First-principles data

When CsCl-type LiPd is calculated with r²SCAN+rVV10, the cell volume per atom is 12.8 Å³/atom. Experimentally, it has a volume of 13.31 Å³/atom (diffraction).
We ran DFT (r2SCAN) on Br1 H3 O1 (R3m) and found that its cell volume per atom is 13.8 Å³/atom.
When Al1 Si2 Y1 (P-3m1) is calculated with DFT (r2SCAN), the cell volume per atom is 19.7 Å³/atom.
When Nb2 O13 Pb3 Ta2 (Cm) is calculated with DFT (r2SCAN), the cell volume per atom is 14.9 Å³/atom.
We ran r²SCAN+U on Mn1 Ni1 O6 Pb1 (P312) and found that its cell volume per atom is 10.5 Å³/atom.
When Hf5 N4 Sn2 (P-3m1) is calculated with DFT (r2SCAN), the cell volume per atom is 15.3 Å³/atom.
When Ga2 Ir3 Sn2 (I4/mmm) is calculated with DFT (r2SCAN), the cell volume per atom is 16.7 Å³/atom.
We ran DFT (r2SCAN) on Ge2 La1 Ru2 (I4/mmm) and found that its cell volume per atom is 18.8 Å³/atom.